{"compound": "rock salt yttrium monosulphide", "experimental value": "volume = 20.65 Å³/atom (diffraction)", "method": "DFT (PBEsol)", "volume per atom [Å3/atom]": 20.3}
{"compound": "aluminium nitride", "experimental value": "shear modulus = 126 GPa (ceramic, hot-pressed), Young's modulus = 310 GPa (hexagonal), Poisson's ratio = 0.25 (ceramic, 298 K), Vickers hardness = 1200 kgf/mm² (hexagonal), longitudinal speed of sound = 10.4 km/s", "method": "PET-MAD-S 1.6 (machine-learned potential)", "Hill shear modulus [GPa]": 126.5, "polycrystalline Young's modulus (Hill) [GPa]": 311.4, "relative energy vs. the sphalerite-type polymorph [meV atom⁻¹]": -12.19, "Poisson's ratio (Hill)": 0.231, "calculated Vickers hardness (empirical relation) [GPa]": 19.10, "polycrystalline longitudinal sound velocity [km s⁻¹]": 10.51}